First-principles data

TaRuFeZn (F-43m)
functional: HISS
magnetization M: 0.3 μ_B/atom

NbBiSr$_2$O$_6$ (R-3), on the lattice of Ba2BiNbO6
functional: PBEsol
lowest q = 0 optical phonon frequency ν$_{opt}$ (minus sign if imaginary): -77.14 cm-1
ε$_∞$ (isotropic average): 5.917
long-wavelength refractive index n$_∞$ averaged over polarisation directions: 2.433
optical birefringence (extraordinary minus ordinary): -0.020

Pd$_3$Ti$_2$ (C2/m)
functional: EAM (force field)
average volume per atom: 16 Å3/atom
observed: Pd3Ti2 (Cmcm): volume = 15.33 Å³/atom (diffraction)

VSrO$_2$ (R-3m)
functional: HSE06
remark: not the ground state
theoretical band gap: 1.7 eV

Y2AuCu (P4/mmm)
functional: PET-MAD-S 1.6 (machine-learned potential)
lowest q = 0 optical phonon frequency ν$_{opt}$ (minus sign if imaginary): 38.96 cm-1

HfBa$_2$O$_4$ (Pbam)
functional: HSE12
B$_0$: 108 GPa

CoFeNb$_{10}$ (I4/mmm)
functional: HSE06
magnetization M: 0.1 μ_B/atom

Ca$_2$SrBaGe$_2$ (Pmn2$_1$)
functional: r2SCAN
electron band mass: 0.28 mₑ

Au$_2$MgSr (P4/mmm)
functional: PBEsol
lowest q = 0 optical phonon frequency ν$_{opt}$ (minus sign if imaginary): 57.67 cm-1

Lu2BiSbO6 (R3), +1% biaxial strain in the (0001) plane
functional: PBEsol
E$_{strain}$: 1.478 meV per atom
mean in-plane stress σ$_∥$ (positive = tensile): 1.490 GPa

Ag$_2$SrSiSTe$_3$ (Cm)
functional: r2SCAN
hole effective mass (harmonic mean over directions): 0.542 mₑ

Ga2SSe2 (Cm)
functional: r2SCAN
lowest q = 0 optical phonon frequency ν$_{opt}$ (minus sign if imaginary): 52.23 cm-1
average lattice thermal conductivity at 300 K: 8.855 W/(m·K)
isotropic average of the lattice thermal conductivity tensor at 300 K in the absence of isotopic disorder: 9.157 W/(m·K)